Fe₂Ge₂O₇ (C2/m) by DFT-HSE06 → computed Eg (direct) 3.78 eV, density 4.82 g/cm3
B₂Mn₂NiO₆ (P2₁2₁2), element: Mn by PBEsol+U+V → mean Hubbard parameter U from linear-response calculations 6.21 eV, mean linear-response V (metal–ligand) 0.65 eV, PBEsol+U+V d-orbital weight at the VBM 26 %
AlB2-type Ni₂Th by DFT-r2SCAN → ΔHf -0.37 eV/atom
scheelite-type IKO₄ by rev-vdW-DF2 → volume 17.2 Å³/atom [measured: volume 17.49 Å³/atom (diffraction)]
Cu₅La₄Sb₈ (P4mm) by DFT-r2SCAN → computed Eg 0.00 eV
BiF₆KSr (P3) by HSE06 with spin-orbit coupling → computed Eg 5.90 eV
Cd₂LuO₆Ta (R3) by DFT-r2SCAN → high-frequency dielectric constant ε∞ (r2SCAN) 4.44
HfBe2 (P63/mmc), no spin by DFT-r2SCAN → density 8.57 g/cm3, cohesive energy of the solid 4.75 eV/atom, N(EF) 0.70 per eV per atom [measured: HfBe2 (P6/mmm): density 8.322 g/cm³ (X-ray density)]
ClOSc (Pmmn) by derived from diffusion Monte Carlo on cohesion (with LDA's fixed nodes, against r2SCAN+rVV10) → reduction in cohesive energy by diffusion Monte Carlo 0.27 eV/atom
PbS (P2₁/m) by DFT-PBE → net spin moment 0.00 μ_B/atom
Cs2BiCl6 (I4/mmm) by r2SCAN+rVV10 → ΔHf -1.69 eV/atom
B₄NaNi₄Y (C2) by DFT-r2SCAN → density 5.52 g/cm3, signed distance to the hull of all other phases (positive above) 106 meV/atom, cohesive energy of the solid 5.20 eV/atom, N(EF) 0.18 per eV per atom
Nb₃P (I4̄) by DFT-r2SCAN → computed Eg 0.00 eV [measured: Nb3P (Ti3P type (tP32), P42/n): band gap 0 eV (a metal, no gap)]
Co₃O₅Ti (C2) by r2SCAN+U (remark: the magnetic order is undecided) → net spin moment 0.00 μ_B/atom
B₂MgNi₂O₆ (Pnnm) by r2SCAN+U → ΔHf -2.24 eV/atom
MoNi₈ (I4/mmm) by DFT-PBE → ΔHf -0.05 eV/atom